{"formula": "CaMg2PAs", "sg": "P3m1, #156", "xc": "PET-OMat-S (machine-learned potential)", "cell volume per atom [Å^3/atom]": 22.8}
{"formula": "ordered Hg0.75Zn0.25Te", "sg": "Amm2, #38", "case": "P = 2 GPa", "xc": "r2SCAN", "cell volume per atom [Å^3/atom]": 32.2}
{"formula": "iron gallium silicide (Fe3GaSi2)", "sg": "P6/mmm, #191", "case": "+1.6% isotropic strain within the (0001) plane", "xc": "HSE03", "cell volume per atom [Å^3/atom]": 14.5}
{"formula": "cesium bismuth fluoride (CsBiF4)", "sg": "P4/mmm, #123", "xc": "SCAN", "cell volume per atom [Å^3/atom]": 18.7}
{"formula": "Mo-Pt compound MoPt5", "sg": "P-62m, #189", "xc": "r²SCAN+SOC", "cell volume per atom [Å^3/atom]": 15.2}
{"formula": "Sc3Pd2Zn", "sg": "P4/mmm", "xc": "optB88-vdW", "cell volume per atom [Å^3/atom]": 18.1}
{"formula": "SiC (carborundum)", "sg": "Pnnm, #58", "case": "P = 3 GPa", "xc": "r2SCAN", "cell volume per atom [Å^3/atom]": 10.7, "measured": "SiC (R3m) at ambient pressure: volume 10.34 Å³/atom (diffraction)"}
{"formula": "TaIrPtAl", "sg": "R3m", "xc": "N12", "remark": "doubtful: it relaxed to a cell whose proportions differ from the given one's by over 8%", "cell volume per atom [Å^3/atom]": 15.5}